First-principles data

At the vdW-DF-cx level, α-GeSe (space group Pnma, No. 62) shows a calculated energy band gap of 0.62 eV. Experimentally, GeSe (Pnma) has a band gap of 1.0 eV (single crystal, optical absorption).
At the MACE-MPA-0 (machine-learned potential) level, InSbSeTe2 (space group R3m, No. 160) (remark: doubtful: it includes the strain energy of another functional's geometry) shows a ΔEf of -0.27 eV per atom.
At the DFT-HSE06 level, In3P2As (space group C222) shows a calculated energy band gap of 0.86 eV.
At the DFT-PBEsol level, HfTiSi4 (space group Amm2, No. 38) (uniaxial strain ε = +2% along [001]) shows a density of states within about 0.2 eV of the Fermi energy of 0.225 states/eV per atom, a strain energy per atom of 3.004 meV/atom and an applied uniaxial stress (σ > 0 for tension) of 3.092 GPa.
At the r2SCAN+rVV10 level, PbSb2Te4 (space group R-3m) (+1.5% biaxial strain in the (0001) plane) shows a perpendicular strain ε⊥ along the (0001) normal of -1.760 %.
At the DFT-PBE level, rock-salt LiBr (space group Fm-3m) shows an atomic volume of 21.2 A^3/atom. Experimentally, LiBr (Fm-3m) has a volume of 20.81 Å³/atom (diffraction).
At the DFT-PBEsol level, Sn2GeSi7 (space group Cm) (-1% biaxial strain in the (010) plane) shows a calculated direct gap Eg,dir of 0.405 eV.
According to DFT-PBE, SrZrO3 (space group Cm, No. 8) (with the lattice vectors of CaZrO3) has a me* of 1.22 m_0.
According to DFT-r2SCAN, Sc4AlBN6 (space group P3m1, No. 156) has a lattice parameter a of 3.359 angstrom, a c lattice constant of 15.30 angstrom, a mass density of 3.350 g/cm3 and a nearest-neighbor distance averaged over all atoms of 1.905 angstrom.
According to DFT-r2SCAN, LaFeO3 (space group Pm-3m) has a total magnetic moment per atom of 0.75 μ_B/atom. As measured, LaFeO3 (orthorhombic perovskite, Pnma) has a saturation moment per atom of 0.0088 μB (single crystal, in a saturating field, weak ferromagnetic moment of canted antiferromagnet).
At the GLLB-SC level, TiPtGe (space group F-43m, No. 216) (with the lattice vectors of HfPtGe) shows a calculated energy band gap of 1.36 eV.
At the PBE0@PBE level, Li4TaBiNb2O12 (space group R3) (+3% uniaxial strain along [0001], other dimensions held) shows a calculated direct gap Eg,dir of 4.202 eV.